Calculated properties

2H-AuAlO₂ (No. 194) | GLLB-SC | computed VBM–CBM gap: 1.31 eV
SbGaP₂ (No. 156) | WC | computed VBM–CBM gap: 0.00 eV
W₂MoS₆ (No. 156), +3% biaxial strain in the (0001) plane, other dimensions held | r²SCAN | computed VBM–CBM gap: 0.38 eV
α-AlF3 (R-3c) | HSE | computed VBM–CBM gap: 10.31 eV; vs experiment: band gap 11.0 eV (approximate value)
Sr₃VMnO₈ (No. 160) | LDA+U | computed VBM–CBM gap: 1.69 eV
SrCdAsF (No. 129) | GGA-PBEsol | computed VBM–CBM gap: 0.91 eV
YAlN₂ (No. 166) | HSEsol | computed VBM–CBM gap: 1.70 eV
ordered Mg₀.₅Zn₀.₅O (No. 156), -3.6% biaxial strain in the (0001) plane, other dimensions held | AM05 | computed VBM–CBM gap: 1.57 eV; vs experiment: Mg0.5Zn0.5O (alloy, P63mc): band gap 4.5 eV (film)